Q: What does PBE+D3(BJ) give for WSTe (space group P$\bar{6}$m2, hexagonal) (+1.2% [11$\bar{2}$0] uniaxial strain)?
A: The strain energy is 1.512 meV atom⁻¹ and the uniaxial normal stress (compression negative) is 2.086 GPa.

Q: What does r2SCAN give for Cs2KAgF6 (space group Fm-3m)?
A: The a is 9.206 Å, the density is 4.485 g/cm3 and the average distance from each atom to its closest neighbor is 2.365 Å.
Measurements on it find a = 9.175 Å (diffraction).

Q: What does RPBE give for fluorite-type MgF2 (space group Fm-3m)?
A: The arithmetic mean of the Voigt and Reuss shear moduli is 26.63 GPa, the VRH Young's modulus is 73.09 GPa, the stiffness matrix element C11 is 250.1 GPa, the stiffness matrix element C12 is 18.09 GPa and the stiffness matrix element C44 is 3.06 GPa.
As measured, MgF2 (tetragonal, P42/mnm) has a shear modulus of 54.66 GPa and a Young's modulus of 138.5 GPa.

Task: estimate the PET-OMat-S (machine-learned potential) result for ZrMoMn$_2$Ru$_4$ (space group R$\bar{3}$m, rhombohedral) (under biaxial strain of -1.5% in the (0001) plane).
Answer: volume per atom 15 Å3/atom

Q: What does BLYP give for FePtPdNi (space group Pmmm) (remark: doubtful: it includes the strain energy of another functional's geometry)?
A: The E$_{form}$ is -0.1 eV atom⁻¹.

Q: What does HSE06@PBE give for Cs$_4$CdPb$_3$Br$_{12}$ (space group Im$\bar{3}$m, cubic)?
A: The theoretical E$_g$^dir is 3.017 eV.

Q: What does rev-vdW-DF2 give for Pt$_3$TeSe$_5$ (space group P31m, trigonal) (-3% [11$\bar{2}$0] uniaxial strain)?
A: The DOS near E$_F$ (about ±0.2 eV) is 0.294 states/eV per atom, the strain energy is 7.003 meV atom⁻¹ and the uniaxial normal stress (compression negative) is -3.346 GPa.

Task: estimate the PET-OMat-S (machine-learned potential) result for TiGa (space group P4/mmm, tetragonal) (in the unit cell of MnGa) (remark: without LO-TO splitting).
Answer: highest-frequency Γ mode without LO–TO splitting 349 cm^-1